We ran PW91 on ordered LiTa0.5Nb0.5O3 (R-3) and found that its electron effective mass m* is 0.60 m_0.
We ran PBEsol on Ga4B3P7 (Cm) (uniaxial strain ε = -1.5% along [001]) and found that its electron effective mass m* is 0.34 m_0.
We ran LDA on Si2GeO6 (C222) and found that its electron effective mass m* is 0.55 m_0.
We ran PBEsol on HgZn3S4 (P3m1) (+3.38% shear strain between [1-100] and [11-20]) and found that its electron effective mass m* is 0.12 m_0.
When TaO2F (P4_2/mmc) is calculated with PBE (remark: doubtful), the electron effective mass m* is 0.56 m_0.
When ordered Ge0.25Si0.75O2 (Cmmm) is calculated with PBEsol, the electron effective mass m* is 0.42 m_0.
When SrPbHf2O6 (P4/mmm) is calculated with PBE (remark: doubtful), the electron effective mass m* is 0.82 m_0.
We ran SCAN on ordered Mg2Ge0.5Si0.5O4 (F-43m) and found that its electron effective mass m* is 0.38 m_0.
When fluorite ZrO2 is calculated with PBE, the electron effective mass m* is 0.83 m_0.
When ordered Hf0.25Zr0.5Ti0.25Se2 (I-42m) is calculated with PBE (remark: doubtful: the gap is so narrow that the bands may be inverted), the electron effective mass m* is 1.65 m_0.
When PbHgSe2 (P3m1) is calculated with rVV10 (remark: doubtful: the gap is so narrow that the bands may be inverted), the electron effective mass m* is 0.12 m_0.
When α-CdSO4 (Pmn21) (+3% biaxial strain in the (100) plane) is calculated with r²SCAN, the electron effective mass m* is 0.45 m_0.
When MgHgS2 (R3m) is calculated with rev-vdW-DF2 (remark: doubtful: the gap is so narrow that the bands may be inverted), the electron effective mass m* is 0.07 m_0.
We ran LDA on B5P3As2 (R3m) (+2% biaxial strain parallel to (0001)) and found that its electron effective mass m* is 0.34 m_0.
We ran PBEsol on wurtzite GaP (P6_3mc) (+1.5% biaxial strain parallel to (0001)) and found that its electron effective mass m* is 0.17 m_0. In experiments on unstrained GaP (zincblende, F-43m), the electron mass is 0.34 m_e.
When ordered MoS0.25Se1.25Te0.5 (P3m1) (+0.8% biaxial strain parallel to (0001)) is calculated with PBE+D3(BJ) (remark: doubtful: the gap is so narrow that the bands may be inverted), the electron effective mass m* is 0.67 m_0.
We ran r²SCAN on NaCuRe2O8 (I-4) (remark: doubtful) and found that its electron effective mass m* is 4.67 m_0.
We ran PBEsol on K3TaNb2O9 (Cmmm) (+0.5% uniaxial strain along [010]) and found that its electron effective mass m* is 0.39 m_0.
We ran PBE on γ-TeO2 (P212121) (+2.4% uniaxial strain along [100]) and found that its electron effective mass m* is 0.75 m_0.
When GaAl2B2N5 (R3m) is calculated with r²SCAN, the electron effective mass m* is 0.41 m_0.
We ran mBJ on CuPt-ordered In0.5Ga0.5P (R3m) and found that its electron effective mass m* is 0.14 m_0. Experiment gives In0.5Ga0.5P (partially ordered, R3m) an electron mass of 0.08 m_e (film, from linear shift of interface free-electron to acceptor line in GaAs/In0.5Ga0.5P heterostructure, magneto-photoluminescence).
When Sn2OF2 (C2/m) (-0.5% biaxial strain parallel to (001)) is calculated with r2SCAN+rVV10, the electron effective mass m* is 0.77 m_0.
When BaAl2ZrO6 (P4/mmm) is calculated with r²SCAN, the electron effective mass m* is 0.65 m_0.
We ran r2SCAN+D3(BJ) on Al5PAs4 (R3m) and found that its electron effective mass m* is 0.32 m_0.
We ran PBEsol on ordered Sn0.5Si0.5O2 (Cmmm) and found that its electron effective mass m* is 0.27 m_0.
We ran PBE+D3(BJ) on Na2GeO2 (P2_12_12_1) and found that its electron effective mass m* is 1.38 m_0.
When Si2C3 (I-4m2) (uniaxial strain ε = -2.4% along [001]) is calculated with PBEsol, the electron effective mass m* is 0.33 m_0.
When AgCl (P6_3mc) is calculated with GFN1-xTB (tight binding), the electron effective mass m* is 0.90 m_0. When AgCl (Fm-3m) is measured, the electron mass is 0.3988 m_e (cyclotron resonance).
When Ba2LaNbO6 (C2/m) is calculated with AM05, the electron effective mass m* is 0.75 m_0.
We ran PBE on cubic CsSnBr3 (Pm-3m) (uniaxial ε_[110] = +2%, ε_⊥ = 0) and found that its electron effective mass m* is 0.16 m_0.
When ScGe2NbO8 (I-4) (uniaxial ε_[001] = +2%, ε_⊥ = 0) is calculated with PBE (remark: doubtful), the electron effective mass m* is 1.71 m_0.
When MgCd2ZnS4 (P3m1) is calculated with PBEsol, the electron effective mass m* is 0.17 m_0.